Simulation summary

We ran rev-vdW-DF2 on triclinic Fe₂B₂O₅ (iron(II) pyroborate) (P1̄) and found that its local spin moment on Fe is 3.36 μB.
When rutile-type iron difluoride is calculated with RPBE, the local spin moment on Fe is 3.35 μB. Experiment gives it an ordered moment of 4 μB (for Fe, 23 K).
When Heusler Fe₂VSn is calculated with PBE0, the local spin moment on Fe is 2.72 μB and the local spin moment on V is 0.02 μB.
When trigonal FeBr₂ (iron dibromide) (P3̄m1) is calculated with r2SCANh, the local spin moment on Fe is 3.62 μB. When it is measured, the ordered moment is 4.2 μB (for Fe, 4.2 K).
When orthorhombic BaFe₂Se₃ (Pnma) is calculated with MS2, the local spin moment on Fe is 3.01 μB. As measured, it has an ordered moment of 2.8 μB (orthorhombic Pnma, powder, for Fe, neutron scattering).
When epsilon-iron monosilicide (P2₁3) is calculated with r2SCANh, the local spin moment on Fe is 1.75 μB.
We ran r2SCAN+D4 on pyrite ferrous disulfide (Pa3̄) and found that its local spin moment on Fe is 0.00 μB.
When rhombohedral bismuth iron oxide (R3c) is calculated with HSE06, the local spin moment on Fe is 3.93 μB. Experimentally, BiFeO3 (R3c) has an ordered moment of 3.9 μB (for Fe, give or take 0.2, including the spin that spreads onto neighbouring oxygen, at 5 K, by inelastic neutron scattering, on a single crystal).
We ran r2SCAN+U on brownmillerite dicalcium ferrite and found that its local spin moment on Fe is 3.89 μB. When it is measured, the ordered moment is 4.5 μB (for Fe, 4.2 K).
We ran r2SCAN+rVV10 on Ba2BiFeS5 (Pnma) and found that its local spin moment on Fe is 3.47 μB. In the lab, it shows an ordered moment of 3.78 μB (orthorhombic Pnma, for Fe, neutron powder diffraction).
When hexagonal PbFe₁₂O₁₉ (lead hexaferrite) (P6₃/mmc) is calculated with HSEsol, the local spin moment on Fe is 3.97 μB and the local spin moment on O is 0.39 μB.
We ran optB88-vdW on orthorhombic FeOCl (iron(III) oxychloride) (Pmmn) and found that its local spin moment on Fe is 3.36 μB.